DFT results

[r2SCAN+D3(BJ)] Sn2WMoS8 (P3m1), Sb substituting for S (site 5 of 8), 1 in 32 (remark: doubtful): c-axis lattice parameter = 24.45 Å
[r2SCAN] hexagonal CuRhGe (P6̄2m), Sn_Ge center (next to 6 Cu and 3 Rh), 1-in-9 replacement (remark: doubtful: two programs disagree under PBEsol): c-axis lattice parameter = 3.318 Å
[r2SCAN+D3(BJ)] hexagonal TaNb₂WS₈ (P6̄m2), P_S center (site 3 of 4), 1-in-32 replacement: c-axis lattice parameter = 24.49 Å
[r2SCAN] orthorhombic La₂PdCu₃As₄ (C222): c-axis lattice parameter = 9.828 Å
[HSE06] AgNCO (R-3): c-axis lattice parameter = 5.762 Å [observed: a = 15.39, c = 5.713 Å (diffraction)]
[r2SCAN] Pb3SnTe4 (R-3m), I substituting for Te (next to 3 Pb and 3 Sn), 1 in 16 (remark: doubtful: two programs disagree under PBEsol): c-axis lattice parameter = 44.80 Å
[r2SCAN] tetragonal Au₉CuIn₂ (P4/mmm), Ga_Au center (site 4 of 4), 1-in-18 replacement: c-axis lattice parameter = 13.20 Å, ⟨d⟩ from the doped site to its 12 NNs = 2.900 Å, relative change in volume per atom = 0.483 %
[HSE06] monoclinic Ba₂S₅O (C2) (remark: doubtful: two programs disagree under PBEsol): c-axis lattice parameter = 7.613 Å
[HSE06] B8 MgTe, Be_Mg center, x_Be = 25%: c-axis lattice parameter = 6.668 Å, ⟨d⟩ from the doped site to its 6 NNs = 2.844 Å, relative change in volume per atom = -4.197 %
[r2SCAN+D3(BJ)] CdI2-type NiO₂, Hf_Ni center, 1-in-9 replacement (remark: doubtful): c-axis lattice parameter = 4.507 Å
[PBEsol] rhombohedral KIO₃ (R3c), Ba_K center, 1-in-8 replacement (remark: doubtful): c-axis lattice parameter = 15.45 Å
[HSE06] tetragonal MgHg₃S₄ (P4̄m2) (remark: doubtful: two programs disagree under PBEsol): c-axis lattice parameter = 11.64 Å
[r2SCAN] hexagonal NbMoN₂ (P6₃/mmc), F_N center, x_F = 25% (remark: doubtful): c-axis lattice parameter = 13.66 Å
[PBEsol] tetragonal MgLi₂SiS₄ (I4̄2m) (remark: doubtful): c-axis lattice parameter = 10.92 Å
[r2SCAN] tetragonal YPd₄Ga₈ (I4/mmm), Sn_Ga center (14-fold site), x_Sn = 12.5%: c-axis lattice parameter = 5.580 Å, ⟨d⟩ from the doped site to its 14 NNs = 3.053 Å, relative change in volume per atom = 3.569 %
[r2SCAN] CdIn4Sb4S (Cm), Ge substituting for Sb (site 4 of 4), 1 in 12 (remark: doubtful): c-axis lattice parameter = 18.70 Å
[r2SCAN] orthorhombic Au₄InBi (Cmcm), Pb_In center, x_Pb = 25% (remark: doubtful: two programs disagree under PBEsol): c-axis lattice parameter = 6.995 Å
[r2SCAN] CuInCl4 (I-4), Al substituting for In, 20% Al: c-axis lattice parameter = 10.66 Å, ⟨d⟩ from the doped site to its 4 NNs = 2.155 Å
[r2SCAN] hexagonal Ta₂W₂MoN₅ (P6̄m2), Zr_Ta center, 1-in-8 replacement (remark: doubtful: the cells may differ in a second way, such as a distortion that only some of them made, so their differences needn't come from the stated change): c-axis lattice parameter = 14.49 Å, relative change in volume per atom = 1.055 %
[HSE06] rutile SnO₂, Ge_O center, 1-in-16 replacement: c-axis lattice parameter = 3.272 Å, ⟨d⟩ from the doped site to its 3 NNs = 2.295 Å, relative change in volume per atom = 6.846 %
[r2SCAN+rVV10] orthorhombic Ge₂SeTe (Pmc2₁): c-axis lattice parameter = 11.44 Å, crystal density = 5.584 g/cm^3, mean interlayer spacing ⟨d⟩ = 5.722 Å
[r2SCAN] D019 Ti₃Al, Pb_Ti center, x_Pb = 16.7%: c-axis lattice parameter = 4.589 Å, ⟨d⟩ from the doped site to its 12 NNs = 3.012 Å, relative change in volume per atom = 5.121 %
[r2SCAN] BaTiO3 (Amm2), Lu substituting for Ba, 25% Lu (remark: doubtful): c-axis lattice parameter = 5.681 Å, relative change in volume per atom = -3.497 %
[r2SCAN+D3(BJ)] hexagonal Bi₂Ge₃O₉ (P6₃/m), Si_Bi center, 1-in-4 replacement (remark: doubtful): c-axis lattice parameter = 9.732 Å